Calculations on a neutral W vacancy (site 2 of 2) in Ta2W3C5 [P-6m2] (40-atom cell) with hybrid DFT (HSE06) yield a DOS within ~0.4 eV of E_F of 0.326 states/eV per atom. With r2SCAN+SOC, we obtain for MgHf2Ga9 [P4/mmm] a DOS within ~0.4 eV of E_F of 0.364 states/eV per atom. With r2SCAN+rVV10, we obtain for a N atom occupying a C lattice site (NC) in Pb2CGe [R3m] (N doping level: 25%) a DOS within ~0.4 eV of E_F of 0.300 states/eV per atom. Experimentally, MgV2O4 (tetragonally distorted spinel, I-4m2) has an ordered moment of 0.47 μB (for V, neutron diffraction). With DFT (r2SCAN), we obtain for MgV2O4 [R3m] a DOS within ~0.4 eV of E_F of 0.384 states/eV per atom, a spin polarization P close to the Fermi level of 99.97 % and a highest spin moment of any atom of 1.888 Bohr magnetons. Calculations on SrNiSnPb2 [I4mm] with DFT (PBEsol) yield a DOS within ~0.4 eV of E_F of 0.405 states/eV per atom and an excess enthalpy over a mechanical mixture of I4mm SrNiPb3 and I4mm SrNiSn3 of 9.124 meV atom⁻¹. With hybrid DFT (HSE06), we obtain for MoPd6Zn [P4/mmm] a DOS within ~0.4 eV of E_F of 0.306 states/eV per atom. With HSEsol, we obtain for the neutral Ru vacancy (VRu) in Mo3Ru [Pm-3n] (32-atom simulation cell) a DOS within ~0.4 eV of E_F of 0.835 states/eV per atom. Calculations on NbPd2Al [P4/mmm] with MS-B86bl (remark: doubtful: the average over energy may be far from the value at the Fermi level itself, and can even change the other way) yield a DOS within ~0.4 eV of E_F of 0.599 states/eV per atom. With v2-sregTM, we obtain for Zr substituting for La in LaYBi [I4/mmm] (1 in 10) a DOS within ~0.4 eV of E_F of 0.959 states/eV per atom. With r2SCAN+rVV10, we obtain for Mg2PdAu8 [C2/m] a DOS within ~0.4 eV of E_F of 0.264 states/eV per atom. Calculations on a Pt atom occupying a Ni lattice site (PtNi) in ZrNiSi [P4/nmm] (1 in every 8 substituted) with BLYP yield a DOS within ~0.4 eV of E_F of 0.616 states/eV per atom. With OFR2, we obtain for Pt2Si [I4/mmm] a DOS within ~0.4 eV of E_F of 0.266 states/eV per atom.